Calculations on AlGaInSb3 [P3m1] with PBE (remark: without LO-TO splitting) yield an ω_max(Γ) of 303 cm-1.
Experimentally, YNbO4 (C2/c) has a volume of 12.36 Å³/atom (diffraction). Calculations on YNbO4 [P-4m2] with SevenNet-0 (machine-learned potential) yield a mean atomic volume of 11.7 Å^3/atom.
In experiments on unstrained Bi2Mg2Ca (P-3m1), the hole mass is 0.46 m_e (single crystal, density-of-states mass from room-temperature Seebeck and Hall data). With PBE, we obtain for Bi2Mg2Ca [P-3m1] (under biaxial strain of +0.5% in the (0001) plane) a hole conductivity effective mass (directional harmonic mean) of 0.095 m0.
With PBEsol, we obtain for BaPbZrNbO6 [Pmm2] a ρ of 7.429 g/cm^3, a ⟨dNN⟩ of 2.169 angstrom, a lattice constant a of 5.781 angstrom, a unit-cell parameter b of 5.873 angstrom, a c lattice constant of 4.112 angstrom and a ⟨dNN⟩ (Nb site, 5-fold coordination) of 2.018 angstrom.